{"compound": "BiSbSeTe2", "system": "sheet, +4.5% uniaxial strain in its plane, at right angles to a shortest lattice vector, other dimensions held", "method": "PBE0@PBE", "ionization energy [eV]": 5.83}
{"compound": "HfSiO4", "space_group": "C2", "system": "at 4 GPa", "experiment": "HfSiO4 (amorphous) at ambient pressure: band gap 6.0 eV", "method": "HSE06@PBE", "computed band gap [eV]": 6.86}
{"compound": "tetragonal CdPbH4", "space_group": "P4/mmm, #123", "system": "under an applied pressure of 2 GPa", "method": "DFT (PBE)", "change in volume [%]": -3.663}
{"compound": "monoclinic Ge3Si3N8", "space_group": "Pm, #6", "method": "WC", "computed band gap [eV]": 3.22}
{"compound": "ScVAlC", "space_group": "P-6m2", "system": "-1% uniaxial strain along [11-20]", "method": "PET-OMat-S (machine-learned potential)", "energy relative to the unstrained cell [meV/atom]": 0.827, "uniaxial stress, positive in tension [GPa]": -1.813}
{"compound": "RuSi2", "space_group": "Fm-3m", "system": "on the lattice of CoSi2", "method": "WC", "density of states within about 0.2 eV of the Fermi level [states/eV per atom]": 0.589, "mean Fermi velocity [10⁵ m/s]": 6.588}
{"compound": "tetragonal Al3NiW", "space_group": "I4mm, #107", "system": "under an applied pressure of 5 GPa", "method": "DFT (PBE)", "change in volume [%]": -3.152}
{"compound": "rhombohedral Na6CSe", "space_group": "R-3m, #166", "method": "DFT (PBEsol)", "formation energy [eV per atom]": 0.19}
{"compound": "tetragonal CaPd5Se", "space_group": "P4/mmm, #123", "method": "DFT (PBEsol)", "bulk modulus [GPa]": 130}
{"compound": "In5P4As", "space_group": "Cm", "method": "AM05", "computed smallest direct gap [eV]": 0.425}
{"compound": "monoclinic PbGe5", "space_group": "C2/m, #12", "system": "[100] axis strained uniaxially by +3%", "method": "LAK", "computed band gap [eV]": 0.00}
{"compound": "CdZn2In2O6", "space_group": "R3m", "method": "SevenNet-l3i5 (machine-learned potential)", "remark": "without LO-TO splitting", "highest zone-center phonon [cm⁻¹]": 615}
{"compound": "tetragonal ScBN2", "space_group": "I4_1/amd, #141", "system": "under an applied pressure of 5 GPa", "method": "DFT (PBE)", "enthalpy relative to the P3m1 structure [meV/atom]": -95.76}
{"compound": "hexagonal Na6GeS", "space_group": "P-6m2, #187", "method": "DFT (PBE)", "density of states within about 0.2 eV of the Fermi level [states/eV per atom]": 0.270}
{"compound": "tetragonal Zr2TiHfO8", "space_group": "I-42m, #121", "system": "+1.5% [001] uniaxial strain, lateral dimensions fixed", "method": "GLLB-SC", "computed band gap [eV]": 5.75}
{"compound": "trigonal VWS2Se2", "space_group": "P3m1, #156", "method": "r2SCAN+rVV10", "remark": "doubtful: it includes the strain energy of another functional's geometry", "formation energy [eV per atom]": -0.87}
{"compound": "SnSSe", "system": "two-dimensional crystal, in the WSSe lattice", "method": "r2SCAN meta-GGA", "remark": "doubtful", "work function [eV]": 5.49}
{"compound": "trigonal HgSiN2", "space_group": "P3m1, #156", "system": "under an applied pressure of 5 GPa", "method": "r2SCAN meta-GGA", "volume [Å³ per atom]": 11.9}
{"compound": "orthorhombic Na2FBr", "space_group": "Pmmn, #59", "system": "ε_biax = -1.6% in the (100) plane", "method": "CHGNet 0.3.0 (machine-learned potential)", "energy relative to the unstrained cell [meV/atom]": 2.035, "mean in-plane stress, positive in tension [GPa]": -0.934}
{"compound": "rhombohedral CdPbTe2", "space_group": "R3m, #160", "method": "PET-OMat-S (machine-learned potential)", "volume [Å³ per atom]": 41.8}
{"compound": "monoclinic Ti3S2Se2Te2", "space_group": "C2/m, #12", "system": "in the Hf3S2Se2Te2 lattice", "method": "r2SCAN+rVV10", "remark": "doubtful", "density of states within about 0.2 eV of the Fermi level [states/eV per atom]": 0.186}
{"compound": "K2GeF6", "space_group": "P-3m1", "system": "+1% uniaxial strain along [0001]", "method": "HSE06@PBE", "computed band gap [eV]": 8.45}
{"compound": "wurtzite-derived MgGeN2", "experiment": "MgGeN2 (Pna21): band gap 4.28 eV (film, optical transmittance)", "method": "DFT (PBE)", "computed band gap [eV]": 2.61}
{"compound": "monoclinic SnBaK2O4", "space_group": "C2/m, #12", "system": "ε_biax = +2.4% in the (100) plane", "method": "HSE06@PBE", "computed band gap [eV]": 3.14}